- Rh2ZnGe in Fm-3m: r2SCAN meta-GGA (remark: metallic, and in good metals electrons carry most of the heat) electronic thermal conductivity from the Wiedemann–Franz law at 300 K 50 W/m-K, ratio of bulk modulus to shear modulus 3.13, longitudinal acoustic velocity 5.29 km s⁻¹, shear-wave speed cs 2.50 km s⁻¹, average acoustic velocity 2.82 km s⁻¹, Debye temp. 353 K, minimum phonon thermal conductivity 1.0 W/m-K
- CaPt3P in P4/nmm: r2SCAN meta-GGA (remark: metallic, and in good metals electrons carry most of the heat) electronic thermal conductivity from the Wiedemann–Franz law at 300 K 10 W/m-K, ratio of bulk modulus to shear modulus 2.50, longitudinal acoustic velocity 4.36 km s⁻¹, shear-wave speed cs 2.23 km s⁻¹, average acoustic velocity 2.50 km s⁻¹, Debye temp. 286 K, minimum phonon thermal conductivity 0.72 W/m-K
- LaYSeS in R3m: r2SCAN meta-GGA (remark: metallic, and in good metals electrons carry most of the heat) electronic thermal conductivity from the Wiedemann–Franz law at 300 K 22 W/m-K, ratio of bulk modulus to shear modulus 2.00, longitudinal acoustic velocity 4.89 km s⁻¹, shear-wave speed cs 2.68 km s⁻¹, average acoustic velocity 2.99 km s⁻¹, Debye temp. 305 K, minimum phonon thermal conductivity 0.67 W/m-K
- YRhGa in Pnma: r2SCAN meta-GGA (remark: metallic, and in good metals electrons carry most of the heat) electronic thermal conductivity from the Wiedemann–Franz law at 300 K 15 W/m-K, ratio of bulk modulus to shear modulus 4.05, longitudinal acoustic velocity 4.52 km s⁻¹, shear-wave speed cs 1.95 km s⁻¹, average acoustic velocity 2.20 km s⁻¹, Debye temp. 246 K, minimum phonon thermal conductivity 0.66 W/m-K
- Sc3GaN in Pm-3m: r2SCAN meta-GGA (remark: metallic, and in good metals electrons carry most of the heat) electronic thermal conductivity from the Wiedemann–Franz law at 300 K 33 W/m-K, ratio of bulk modulus to shear modulus 1.25, longitudinal acoustic velocity 7.51 km s⁻¹, shear-wave speed cs 4.67 km s⁻¹, average acoustic velocity 5.15 km s⁻¹, Debye temp. 600 K, minimum phonon thermal conductivity 1.4 W/m-K
- ScHf2N2 in Immm: r2SCAN meta-GGA (remark: metallic, and in good metals electrons carry most of the heat) electronic thermal conductivity from the Wiedemann–Franz law at 300 K 21 W/m-K, ratio of bulk modulus to shear modulus 1.58, longitudinal acoustic velocity 5.69 km s⁻¹, shear-wave speed cs 3.34 km s⁻¹, average acoustic velocity 3.70 km s⁻¹, Debye temp. 457 K, minimum phonon thermal conductivity 1.2 W/m-K
- LaRu2B2 in Fddd: r2SCAN meta-GGA (remark: metallic, and in good metals electrons carry most of the heat) electronic thermal conductivity from the Wiedemann–Franz law at 300 K 13 W/m-K, ratio of bulk modulus to shear modulus 3.03, longitudinal acoustic velocity 5.66 km s⁻¹, shear-wave speed cs 2.71 km s⁻¹, average acoustic velocity 3.04 km s⁻¹, Debye temp. 367 K, minimum phonon thermal conductivity 1.0 W/m-K [experiment: LaRu2B2 (LaRu2B2-type orthorhombic, F222): Debye temperature 343 K (ceramic, calorimetric, heat capacity)]
- Nb4AlSiC2 in P-6m2: r2SCAN meta-GGA (remark: metallic, and in good metals electrons carry most of the heat) electronic thermal conductivity from the Wiedemann–Franz law at 300 K 40 W/m-K, ratio of bulk modulus to shear modulus 1.78, longitudinal acoustic velocity 7.23 km s⁻¹, shear-wave speed cs 4.10 km s⁻¹, average acoustic velocity 4.56 km s⁻¹, Debye temp. 560 K, minimum phonon thermal conductivity 1.5 W/m-K
- Ba2CuAu in R3m: r2SCAN+rVV10 (remark: metallic, and in good metals electrons carry most of the heat) electronic part of the thermal conductivity (WF law, r2SCAN, 300 K) 21 W/m-K, ratio of bulk modulus to shear modulus 2.54, longitudinal acoustic velocity 2.27 km s⁻¹, shear-wave speed cs 1.16 km s⁻¹, average acoustic velocity 1.30 km s⁻¹, Debye temp. 115 K, minimum phonon thermal conductivity 0.23 W/m-K
- β-Nb2C: r2SCAN meta-GGA (remark: metallic, and in good metals electrons carry most of the heat) electronic thermal conductivity from the Wiedemann–Franz law at 300 K 20 W/m-K, ratio of bulk modulus to shear modulus 1.99, longitudinal acoustic velocity 7.33 km s⁻¹, shear-wave speed cs 4.02 km s⁻¹, average acoustic velocity 4.48 km s⁻¹, Debye temp. 553 K, minimum phonon thermal conductivity 1.5 W/m-K [experiment: NbC0.5 (alloy, rhombic): Debye temperature 662 K (calorimetric)]
- NbPt2 in Immm: r2SCAN meta-GGA (remark: metallic, and in good metals electrons carry most of the heat) electronic thermal conductivity from the Wiedemann–Franz law at 300 K 59 W/m-K, ratio of bulk modulus to shear modulus 2.32, longitudinal acoustic velocity 4.96 km s⁻¹, shear-wave speed cs 2.60 km s⁻¹, average acoustic velocity 2.90 km s⁻¹, Debye temp. 344 K, minimum phonon thermal conductivity 0.90 W/m-K
- Ta3SiC2 in P63/mmc: r2SCAN meta-GGA (remark: metallic, and in good metals electrons carry most of the heat) electronic thermal conductivity from the Wiedemann–Franz law at 300 K 14 W/m-K, ratio of bulk modulus to shear modulus 2.60, longitudinal acoustic velocity 5.58 km s⁻¹, shear-wave speed cs 2.82 km s⁻¹, average acoustic velocity 3.16 km s⁻¹, Debye temp. 402 K, minimum phonon thermal conductivity 1.1 W/m-K